Computed values

tetragonal ZrBr [P4/nmm]
functional: r²SCAN+rVV10
average volume per atom: 24.0 Å3/atom
observed: ZrBr (R-3m): volume 24.86 Å³/atom (diffraction)

cubic Ba2CeWO6 [Fm-3m]
functional: hybrid DFT (HSE06)
calculated band-gap energy: 0.47 eV